Formula & Symmetry & System & Theory & Remark & V/N [Å^3/atom] & experimental value \\
\hline
LiFeS2 & I-42d & - & PET-OMat-S (machine-learned potential) & - & 19 & - \\
monoclinic hafnium sesquioxide (Hf$_{2}$O$_{3}$) & C2/m, monoclinic & - & HSE & - & 13 & - \\
trigonal In$_{2}$NP & P3m1, trigonal & - & GGA-PBEsol & - & 20 & - \\
tetragonal Cu$_{9}$Ni$_{2}$Au & P4/mmm, tetragonal & - & r²SCAN-L & - & 12 & - \\
tetragonal LaCr$_{2}$SiGeC & P4mm, tetragonal & - & r²SCAN & - & 15 & - \\
monoclinic Sr$_{2}$Ca$_{4}$SeTe$_{5}$ & C2/m, monoclinic & - & r²SCAN & - & 33 & - \\
tetragonal HfFePtSi$_{2}$ & I$\bar{4}$m2, tetragonal & - & r²SCAN & - & 14 & - \\
cubic LaAgZn$_{2}$ & Fm$\bar{3}$m, cubic & - & HSE & - & 21 & - \\
tetragonal Hf$_{2}$ZrTiO$_{8}$ & P$\bar{4}$2m, tetragonal & -1% biaxial strain parallel to (001) & GGA-PBEsol & - & 10 & - \\
triclinic Hg$_{3}$STe$_{2}$ & P1, triclinic & - & GGA-PBEsol & - & 28 & - \\
tetragonal Ti$_{2}$FeAuCo$_{2}$Al$_{2}$ & P$\bar{4}$m2, tetragonal & - & GGA-PBEsol & - & 13 & - \\
trigonal Fe$_{3}$Co$_{4}$Ge$_{2}$ & P$\bar{3}$m1, trigonal & - & HSE & doubtful & 12 & - \\
1T-TiTe2 & P-3m1 & - & rVV10 & - & 28 & volume = 26.76 Å³/atom (diffraction) \\
Ni3Ag3Sn2 & P4mm & - & GGA-PBEsol & - & 15 & - \\
tetragonal B$_{2}$AsP & P$\bar{4}$m2, tetragonal & - & HSE & - & 13 & - \\
monoclinic Li$_{2}$PbSnS$_{2}$Se$_{2}$ & P2, monoclinic & 44% unlike-species pairs, P2 ordering & r²SCAN & - & 24 & - \\
orthorhombic Rb$_{4}$AgI$_{5}$ & Immm, orthorhombic & - & r²SCAN & - & 45 & - \\
VS & P63mc & - & GGA-PBEsol & - & 19 & VS (P63/mmc): volume = 14.21 Å³/atom (diffraction) \\
rhombohedral YCr$_{2}$AlO$_{6}$ & R3, rhombohedral & 62% unlike-species pairs, R3 ordering & r²SCAN & not the ground state & 10 & - \\
monoclinic In$_{3}$Al$_{2}$PSb$_{4}$ & C2, monoclinic & +3% biaxial strain parallel to (001) & HSE & - & 32 & - \\
orthorhombic Nb$_{11}$Mo & Cmmm, orthorhombic & - & GFN1-xTB (tight binding) & - & 19 & - \\
cubic Rb$_{2}$SiH$_{6}$ & Fm$\bar{3}$m, cubic & -1% biaxial strain parallel to (111) & r²SCAN0 & - & 14 & - \\
tetragonal InGaSb$_{2}$ & P4/mmm, tetragonal & - & r²SCAN & - & 26 & - \\
U3O8 & P-62m & started as P-62m & GGA-PBEsol & - & 15 & U3O8 (C222): volume = 15.08 Å³/atom (diffraction) \\
monoclinic C$_{10}$H$_{10}$F$_{6}$ClN$_{2}$P & C2/m, monoclinic & - & r²SCAN+D3(BJ) & - & 11 & - \\
orthorhombic Ba$_{2}$ZnAl & Imm2, orthorhombic & -0.75% biaxial strain parallel to (100) & r²SCAN & - & 32 & - \\
rhombohedral ZnIrF$_{6}$ & R$\bar{3}$, rhombohedral & - & SevenNet-l3i5 (machine-learned potential) & - & 14 & - \\
cubic sodium hexafluorotantalate (NaTaF$_{6}$) & Fm$\bar{3}$m, cubic & +3% biaxial strain parallel to (111) & GGA-PBEsol & - & 19 & - \\
trigonal U$_{2}$SbN$_{2}$ & P$\bar{3}$m1, trigonal & - & HSE12 & - & 19 & U2SbN2 (I4/mmm): volume = 18.70 Å³/atom (diffraction) \\
rhombohedral Co$_{4}$Sn & R$\bar{3}$m, rhombohedral & - & r²SCAN & - & 14 & - \\
AuCu3-type UIr$_{3}$ & - & - & r²SCAN & - & 16 & volume = 16.28 Å³/atom (diffraction) \\
orthorhombic HfPt$_{6}$Ag & Cmmm, orthorhombic & ordered variant in P4/mmm & r²SCAN & - & 16 & - \\